IrSi(101) surface (Pnma), outer planes as cut: Si/Si/Si/Ir2 at depths of 0.0/1.0/1.5/1.7 Å, axes: 5.6 × 3.3 × 6.3 Å | RPBE//rev-vdW-DF2 (remark: not checked against measurements) | work function: 4.86 eV; vs measured: IrSi (Pnma): work function = 5.08 eV (photoemission in UHV)
Ag (110) | PBEsol | work function: 4.29 eV
TiSi(100) surface (Pnma), outer planes as cut: Ti/Ti/Si/Si at depths of 0.0/1.0/1.8/2.4 Å, axes: 6.5 × 3.6 × 5.0 Å | rev-vdW-DF2 (remark: not checked against measurements) | work function: 3.88 eV
ScSi(021) surface (Cmcm), outer planes as cut: Sc/Sc/Si/Si at depths of 0.0/0.2/1.3/1.8 Å, axes: 4.0 × 9.9 × 3.7 Å | rev-vdW-DF2 (remark: not checked against measurements) | work function: 3.44 eV
Cu(100) with Ti in a quarter of its top layer | PBEsol (remark: the added element's arrangement is assumed) | work function: 4.12 eV
CoSi2 (Fm-3m), (331) surface, outer planes as cut: Si/Si/Co/Si at depths of 0.0/0.6/0.9/1.2 Å | optB88-vdW//rev-vdW-DF2 (remark: not checked against measurements) | work function: 5.32 eV; vs measured: CoSi2 (Fm-3m): work function = 4.62 eV (polycrystal)
W(110) with a top layer of composition W0.75Co0.25 | r2SCAN+rVV10 (remark: the added element's arrangement is assumed) | work function: 4.82 eV
WAl5(0001) surface (P6322), outer planes as cut: Al2W/Al3/Al2W/Al3 at depths of 0.0/2.2/4.4/6.6 Å | optB88-vdW//rev-vdW-DF2 (remark: not checked against measurements) | work function: 4.43 eV
Ni2Si(111) surface (Pnma), outer planes as cut: Si/Si/Ni2/Si at depths of 0.0/0.2/0.4/0.6 Å, axes: 5.0 × 3.7 × 7.0 Å | rev-vdW-DF2 (remark: not checked against measurements) | work function: 4.88 eV; vs measured: Ni2Si (Pnma): work function = 4.9 eV
Pt2Si(301) surface (I4/mmm), outer planes as cut: Pt/Pt/Si/Pt at depths of 0.0/0.6/1.0/1.3 Å, axes: 4.0 × 4.0 × 6.0 Å | r2SCAN+rVV10//rev-vdW-DF2 (remark: not checked against measurements) | work function: 4.89 eV; vs measured: Pt2Si (I4/mmm): work function = 5.17 eV (photoemission in ultrahigh vacuum)
HfSi(001) surface (Pnma), outer planes as cut: Hf/Si/Si/Hf at depths of 0.0/0.1/1.2/1.3 Å, axes: 6.9 × 3.8 × 5.2 Å | rev-vdW-DF2 (remark: not checked against measurements) | work function: 4.06 eV
Mo (Im-3m), (3 3 -2) facet, off-cut from (110), not reconstructed | r2SCAN+rVV10 on rescaled PBEsol geometries (remark: not checked against measurements) | work function: 4.08 eV
Ni2Al3(10-10) surface (P-3m1), outer planes as cut: AlNi/Al/AlNi/AlNi at depths of 0.0/1.2/2.3/3.5 Å, axes: 4.0 × 4.0 × 4.9 Å | optB88-vdW//rev-vdW-DF2 (remark: not checked against measurements) | work function: 4.79 eV
VAl3 (I4/mmm), (101) surface, outer planes as cut: V/Al/Al/Al at depths of 0.0/0.9/1.7/2.6 Å, axes: 3.8 × 3.8 × 8.3 Å | optB88-vdW//rev-vdW-DF2 (remark: not checked against measurements) | work function: 3.89 eV
CuAl (C2/m), (110) surface, outer planes as cut: Cu/Al/Al/Al at depths of 0.0/0.5/0.9/1.4 Å, axes: 12.1 × 4.1 × 6.9 Å | optB88-vdW//rev-vdW-DF2 (remark: not checked against measurements) | work function: 4.51 eV
WSi2(001) surface (I4/mmm), C11b phase, 15.6 Å thick slab, relaxed (1×1) surface cell, cleaved across a 1.32 Å interlayer spacing, both faces Si-terminated | r²SCAN | work function: 4.63 eV; vs measured: WSi2 (I4/mmm): work function = 4.7 eV (approximate mid-value of reported values)